cubic HfAuCuAl [F-43m]
functional: HSE06
energy of formation: -0.4 eV/atom

orthorhombic ordered Hf0.2Zr0.8 [Immm]
functional: MACE-MPA-0 (machine-learned potential)
remark: doubtful: the cells may differ in a second way, such as a distortion that only some of them made, so their differences needn't come from the stated change; without LO-TO splitting
top optical phonon: 146 cm-1

triclinic CsK3H4O4 [P1]
functional: PBEsol
mean electron mass: 0.42 m_e

tetragonal BaCu2InSn [I-4m2]
functional: PBEsol
remark: without LO-TO splitting
top optical phonon: 152 cm-1

orthorhombic NaBiTi2O6 [Pmm2]
functional: SevenNet-l3i5 (machine-learned potential)
bulk modulus: 61 GPa

monoclinic BiO2 [C2/c], +1% axial strain in the [001] direction
functional: PET-MAD-S 1.6 (machine-learned potential)
volume: 14 Å³/atom
experiment: unstrained BiO2 (C2/c): volume = 13.98 Å³/atom (diffraction)

LaZnPO [R-3m], -4.5% uniaxial strain along [11-20]
functional: r²SCAN
remark: without LO-TO splitting
top optical phonon: 409 cm-1

hexagonal Hf2OS [P6_3/mmc]
functional: WC
density of states within about 0.2 eV of the Fermi level: 0.362 states/eV per atom

trigonal InGa5Sb5As [P3m1]
functional: PET-OMat-S+D3(BJ) (machine-learned potential)
lowest optical phonon at the zone centre (negative if imaginary): 25.09 cm⁻¹

PdAuSn4 [P4/mmm]
functional: WC
energy of formation: -0.3 eV/atom

orthorhombic GeCl2 [Pnma]
functional: GW (G0W0 from HSE06)
computed band gap: 3.6 eV

orthorhombic RuGa2 [Fddd], under 4.5 GPa pressure
functional: HSE06
lowest optical phonon at the zone centre (negative if imaginary): 83.18 cm⁻¹

AlN
functional: PET-OMAD-S (machine-learned potential)
elastic constant C44: 104.1 GPa
Poisson's ratio (Hill average): 0.248
Vickers hardness (empirical estimate): 17.68 GPa
longitudinal speed of sound in a polycrystal: 10.36 km/s
transverse speed of sound in a polycrystal: 6.000 km/s
elastic Debye temperature: 906.4 K
experiment: C44 = 118 GPa (hexagonal, single crystal, 298 K), Poisson's ratio = 0.24 (ceramic, substrate material), Vickers hardness = 12 GPa (ceramic, hot-pressed), longitudinal speed of sound = 10500 m/s, or 10.5 km/s (ceramic), transverse speed of sound = 6.4 km/s (from the single-crystal elastic constants), Debye temperature = 1150 K (298 K)

tetragonal CaPdCuP2 [I-4m2]
functional: SG4
density of states within about 0.2 eV of the Fermi level: 0.211 states/eV per atom

α-PbO2-type GeO2 [Pbcn]
functional: TM
volume: 9 Å³/atom
experiment: GeO2 (P42/mnm): volume = 9.26 Å³/atom (diffraction)

ilmenite-type ZnSiO3 [R-3], [1-100] axis strained by -2.25%, remaining dimensions unchanged
functional: HSE06
remark: without LO-TO splitting
top optical phonon: 827 cm-1

orthorhombic Ca3Ni2O5 [Immm]
functional: r²SCAN
energy of formation: -2.3 eV/atom

tetragonal Hf4SiP [I422]
functional: SevenNet-0 (machine-learned potential)
volume: 18 Å³/atom

stannite Cu2CdSiTe4 [I-42m], +3% biaxial strain in the (110) plane, other dimensions held
functional: WC
remark: doubtful: the gap is so narrow that the bands may be crossed or inverted
computed band gap: 0.1 eV

tetragonal HfZr4Ag [P4/mmm]
functional: r²SCAN
phonon-limited resistivity at 300 K: 68 μΩ cm

La3CuN3 [P4/mmm]
functional: PBEsol
remark: without LO-TO splitting
top optical phonon: 608 cm-1

rhombohedral Rb2ZrCl6 [R-3], +2.4% (11-20) biaxial strain
functional: r²SCAN+D3(BJ)-ATM
computed smallest direct gap: 3.963 eV

tetragonal Ba2Ag [I4/mcm]
functional: PET-OMat-S (machine-learned potential)
elastic constant C44: 5.20 GPa
Poisson's ratio (Hill average): 0.266
longitudinal speed of sound in a polycrystal: 2.168 km/s
transverse speed of sound in a polycrystal: 1.224 km/s
elastic Debye temperature: 114.5 K

tetragonal ZrAgAl2 [P4/mmm], with the lattice vectors of ZrCuAl2
functional: r²SCAN
resistivity times mean free path, ρλ (in the basal plane): 16.34 10⁻¹⁶ Ω m²
resistivity times mean free path, ρλ (along c): 10.52 10⁻¹⁶ Ω m²

tetragonal ordered AlP0.4Sb0.6 [I-4m2]
functional: HSEsol
mean electron mass: 0.25 m_e

monoclinic ordered InSe0.5S0.5 [Cm], -1% axial strain in the [010] direction
functional: HSE06+D3(BJ)
computed band gap: 1.9 eV

tetragonal Ti4NbCo [P4/mmm]
functional: PBEsol
bulk modulus: 145 GPa

Ti6PdIn [Pm-3]
functional: PBEsol
shear modulus (Hill average): 52.19 GPa
Young's modulus (Hill average): 138.3 GPa
elastic constant C11: 224.1 GPa
elastic constant C12: 86.21 GPa
elastic constant C44: 43.27 GPa
Poisson's ratio (Hill average): 0.326

orthorhombic ZrTiHf2O8 [C222]
functional: r²SCANh
computed smallest direct gap: 4.342 eV

Hf2RuCu [Fm-3m]
functional: PET-OMat-S (machine-learned potential)
longitudinal speed of sound in a polycrystal: 4.087 km/s
transverse speed of sound in a polycrystal: 1.799 km/s
elastic Debye temperature: 234.7 K

MgSc2HfO6 [R-3]
functional: r²SCAN
remark: without LO-TO splitting
top optical phonon: 673 cm-1

tetragonal MgCdZn2O4 [I-42m]
functional: PBEsol
lowest optical phonon at the zone centre (negative if imaginary): 106.3 cm⁻¹